First-principles data

rubidium iron molybdate (P-3m1) was studied in revPBE (remark: the highest polar mode's), where its long-wavelength transverse optical (TO) phonon frequency equals 915 cm^-1. Within r2SCAN+D3, antiferroelectric orthorhombic lead hafnate is found to have an εs of 88.0. When PbHfO3 (Pbam) is measured, the static permittivity is 120 (powder, dielectric measurement at room temperature). Within rVV10, GdRh2 (Fd-3m) is found to have a volume of 18.5 A^3/atom. Within revPBE, covellite CuS (P63/mmc) is found to have a volume of 17.7 A^3/atom. As measured, CuS (P63/mmc) has a volume of 17.01 Å³/atom (diffraction). rock-salt sodium chloride was studied in rVV10, where its calculated VBM–CBM gap equals 4.89 eV. In the lab, it shows a band gap of 9.0 eV. Within B3LYP, Cs2Ag2TiS4 (P42/mcm) is found to have a volume of 30.8 A^3/atom. When it is measured, the volume is 27.35 Å³/atom (153 K, diffraction). rock-salt zirconium nitride (Fm-3m) was studied in revPBE, where its bulk modulus B0 equals 242 GPa. In the lab, it shows a bulk modulus of 216 GPa (single crystal, from measured single-crystal elastic constants). α-magnesium was studied in r2SCAN0, where its shear modulus of a randomly oriented polycrystal equals 27.9 GPa, its Young's modulus (isotropic average) equals 68.0 GPa, its Poisson coefficient ν in the isotropic approximation equals 0.217, its elastic constant C11 equals 75.6 GPa, its elastic constant C12 equals 24.6 GPa and its elastic constant C13 equals 19.1 GPa. As measured, it has a shear modulus of 17 GPa (approximate engineering value), a Young's modulus of 45 GPa (soft), a Poisson's ratio of 0.291 (A3, 298 K), a C11 of 59.4 GPa (hcp, single crystal, 300 K), a C12 of 25.7 GPa (single crystal) and a C13 of 21.6 GPa (hexagonal, single crystal). zirconium trichloride (P63/mcm) was studied in PBE, where its m_spin(Zr) equals 0.00 Bohr magnetons. zinc-blende indium antimonide was studied in BLYP, where its volume equals 39.0 A^3/atom. As measured, it has a volume of 33.98 Å³/atom (diffraction). Within MS2, cadmium silicon phosphide chalcopyrite is found to have a shear modulus of a randomly oriented polycrystal of 42.5 GPa, a Young's modulus (isotropic average) of 109 GPa, a Poisson coefficient ν in the isotropic approximation of 0.287, an elastic constant C11 of 129 GPa, an elastic constant C12 of 61.9 GPa and an elastic constant C13 of 69.0 GPa. Within PBEsol, palladium iodate (Pbca) is found to have an E_form of -0.34 eV/atom.